Calculated properties

crystal	symmetry	case	method	remark	result	measured
Be4Si11H21	P-1, No. 2	-	an independent-particle absorption spectrum (r2SCAN, shifted to HSE06's gap)	-	calculated optical absorption edge minus bandgap 0.34 eV; 589 nm birefringence 0.540; refractive index at a wavelength of 589 nm 2.09	-
Ti4O7	P1, No. 1	gap: own, wavelength: 589, thickness: 30	r2SCAN+U	-	calculated optical absorption edge minus bandgap 0.06 eV; calculated EP at the smallest direct gap 0.03 eV; refractive index at a wavelength of 589 nm 1.99; 589 nm birefringence 0.523	-
ordered Hf0.875Zr0.125O2	P1, No. 1	-	an independent-particle absorption spectrum (r2SCAN, shifted to G0W0's gap)	-	calculated optical absorption edge minus bandgap 0.29 eV; 230 nm birefringence 0.084; refractive index at a wavelength of 230 nm 2.33	-
Sr2AuO3	C2/m	-	an independent-particle absorption spectrum (r2SCAN, shifted to HSE06's gap)	-	calculated optical absorption edge minus bandgap 0.09 eV; 589 nm birefringence 1.720; refractive index at a wavelength of 589 nm 2.95	-
Ge4S5	Cmcm, No. 63	-	an independent-particle absorption spectrum (r2SCAN+D4, shifted to HSE06's gap)	-	calculated optical absorption edge minus bandgap 0.03 eV; 589 nm birefringence 0.887; refractive index at a wavelength of 589 nm 2.91	-
RbInBr2	Pnma	-	an independent-particle absorption spectrum (r2SCAN, shifted to HSE06's gap)	-	calculated optical absorption edge minus bandgap 0.10 eV; 589 nm birefringence 0.609	-
SnNb2O6	C2/c	-	an independent-particle absorption spectrum (r2SCAN, shifted to HSE06's gap)	-	calculated optical absorption edge minus bandgap 0.13 eV; 589 nm birefringence 0.330; refractive index at a wavelength of 589 nm 2.63	-
Ti3HfPb4O12	I4mm, No. 107	-	an independent-particle absorption spectrum (r2SCAN, shifted to HSE06's gap)	-	calculated optical absorption edge minus bandgap 0.76 eV; 589 nm birefringence 0.015; refractive index at a wavelength of 589 nm 2.38	-
ordered Cd0.5Zn0.5Te	I-42d, No. 122	-	an independent-particle absorption spectrum (r2SCAN+rVV10, shifted to HSE06's gap)	-	calculated optical absorption edge minus bandgap 0.05 eV; 589 nm birefringence 0.030; refractive index at a wavelength of 589 nm 3.07	-
NbLuO3	P21, No. 4	-	an independent-particle absorption spectrum (r2SCAN, shifted to HSE06's gap)	-	calculated optical absorption edge minus bandgap 0.04 eV; 589 nm birefringence 1.185; refractive index at a wavelength of 589 nm 2.92	-
koechlinite (MoBi2O6)	-	-	an independent-particle absorption spectrum (r2SCAN, shifted to HSE06's gap)	-	calculated optical absorption edge minus bandgap 0.33 eV; 589 nm birefringence 0.115; refractive index at a wavelength of 589 nm 2.49	-
4H-GaN	-	-	an independent-particle absorption spectrum (r2SCAN, shifted to HSE06's gap)	-	calculated optical absorption edge minus bandgap 0.02 eV; 589 nm birefringence 0.016; refractive index at a wavelength of 589 nm 2.30	GaN (wurtzite, P63mc): refractive index = 2.5 (298 K, near band gap energy)
c-BN	-	-	an independent-particle absorption spectrum (r2SCAN, shifted to HSE06's gap)	-	calculated optical absorption edge minus bandgap 4.84 eV; 589 nm birefringence 0.000; refractive index at a wavelength of 589 nm 2.06	refractive index = 2.117 (cubic (zincblende), at 589 nm, 300 K); BN (hexagonal layered (hBN), P63/mmc): size of the birefringence = 0.9 (single crystal, at 250 nm, optically negative, imaging spectroscopic ellipsometry)
CsGaSb4	Pnma	gap: G0W0, wavelength: 589, thickness: 30	an independent-particle absorption spectrum (r2SCAN+rVV10, shifted to G0W0's gap)	-	calculated optical absorption edge minus bandgap 0.27 eV; refractive index at a wavelength of 589 nm 3.94; 589 nm birefringence 0.527	-
ZnAl3As3S	Pmn21	gap: own, wavelength: 589, thickness: 500	r2SCAN	-	calculated optical absorption edge minus bandgap 0.36 eV; calculated EP at the smallest direct gap 0.19 eV; refractive index at a wavelength of 589 nm 3.00; 589 nm birefringence 0.035	-
Zn3Mg2O8H8Br6	P-1, No. 2	-	an independent-particle absorption spectrum (r2SCAN+rVV10, shifted to HSE06's gap)	-	calculated optical absorption edge minus bandgap 0.08 eV; 589 nm birefringence 2.446; refractive index at a wavelength of 589 nm 2.76	-
scheelite-type MoPbO4	-	-	an independent-particle absorption spectrum (r2SCAN, shifted to HSE06's gap)	-	calculated optical absorption edge minus bandgap 0.14 eV; 589 nm birefringence 0.107; refractive index at a wavelength of 589 nm 2.36	size of the birefringence = 0.121 (wulfenite, at 589 nm), refractive index = 2.38 (at 633 nm, higher of two principal indices)
3R-FeCuO2	-	gap: HSE06, wavelength: 589, thickness: 30	an independent-particle absorption spectrum (r2SCAN+U, shifted to HSE06's gap)	-	calculated optical absorption edge minus bandgap 0.20 eV; refractive index at a wavelength of 589 nm 3.52; 589 nm birefringence 0.899	-
YZr2Pt2AuSb4	Cc	-	an independent-particle absorption spectrum (r2SCAN, shifted to HSE06's gap)	-	calculated optical absorption edge minus bandgap 0.27 eV; 589 nm birefringence 0.634; refractive index at a wavelength of 589 nm 5.13	-
chalcopyrite ZnGeSb2	I-42d	gap: own, wavelength: 589, thickness: 500	r2SCAN	-	calculated optical absorption edge minus bandgap 0.12 eV; calculated EP at the smallest direct gap 5.26 eV; refractive index at a wavelength of 589 nm 4.21; 589 nm birefringence 0.709	-
SnZn3GeTe5	R3m, No. 160	-	an independent-particle absorption spectrum (r2SCAN, shifted to HSE06's gap)	-	calculated optical absorption edge minus bandgap 0.15 eV; 589 nm birefringence 0.207; refractive index at a wavelength of 589 nm 4.78	-
BiCrO3	C2/c	gap: HSE06, wavelength: 193, thickness: 500	an independent-particle absorption spectrum (r2SCAN+U, shifted to HSE06's gap)	-	calculated optical absorption edge minus bandgap 0.59 eV; refractive index at a wavelength of 193 nm 3.03; 193 nm birefringence 0.246	-
BSb	F-43m, No. 216	-	an independent-particle absorption spectrum (r2SCAN, shifted to G0W0's gap)	-	calculated optical absorption edge minus bandgap 2.15 eV; 589 nm birefringence 0.000; refractive index at a wavelength of 589 nm 3.40	-
WBaO3F2	P21, No. 4	gap: HSE06, wavelength: 355, thickness: 500	an independent-particle absorption spectrum (r2SCAN, shifted to HSE06's gap)	-	calculated optical absorption edge minus bandgap 0.06 eV; refractive index at a wavelength of 355 nm 1.90; 355 nm birefringence 0.152	-
TaDyN2S	P3m1, No. 156	-	an independent-particle absorption spectrum (r2SCAN, shifted to G0W0's gap)	4f levels left out	calculated optical absorption edge minus bandgap 0.78 eV; 589 nm birefringence 0.037; refractive index at a wavelength of 589 nm 3.06	-
SnZnO2	Pbca, No. 61	-	an independent-particle absorption spectrum (r2SCAN, shifted to HSE06's gap)	-	calculated optical absorption edge minus bandgap 0.02 eV; 589 nm birefringence 0.027; refractive index at a wavelength of 589 nm 2.26	-
Al2Te3	Cmc21, No. 36	gap: HSE06, wavelength: 589, thickness: 500	an independent-particle absorption spectrum (r2SCAN, shifted to HSE06's gap)	-	calculated optical absorption edge minus bandgap 1.42 eV; refractive index at a wavelength of 589 nm 3.07; 589 nm birefringence 0.330	-
NbTiCd2O6	R-3, No. 148	gap: HSE06, wavelength: 589, thickness: 500	an independent-particle absorption spectrum (r2SCAN, shifted to HSE06's gap)	-	calculated optical absorption edge minus bandgap 0.05 eV; refractive index at a wavelength of 589 nm 2.32; 589 nm birefringence 0.070	-
ordered GeSe0.5S0.5	P21/m, No. 11	-	an independent-particle absorption spectrum (r2SCAN+D4, shifted to HSE06's gap)	-	calculated optical absorption edge minus bandgap 0.25 eV; 589 nm birefringence 0.284; refractive index at a wavelength of 589 nm 4.12	-
MoO2Cl2	Cc, No. 9	-	an independent-particle absorption spectrum (r2SCAN, shifted to HSE06's gap)	-	calculated optical absorption edge minus bandgap 0.22 eV; 589 nm birefringence 0.371; refractive index at a wavelength of 589 nm 2.26	-
MnScGaS4	Pnma	gap: HSE06, wavelength: 589, thickness: 500	an independent-particle absorption spectrum (r2SCAN, shifted to HSE06's gap)	-	calculated optical absorption edge minus bandgap 0.29 eV; refractive index at a wavelength of 589 nm 2.64; 589 nm birefringence 0.120	-
β-MgMoO4	C2/m	-	an independent-particle absorption spectrum (r2SCAN, shifted to HSE06's gap)	-	calculated optical absorption edge minus bandgap 0.16 eV; 589 nm birefringence 0.037; refractive index at a wavelength of 589 nm 1.98	refractive index = 1.82 (powder, at 589 nm, least principal value, grain immersion in white light)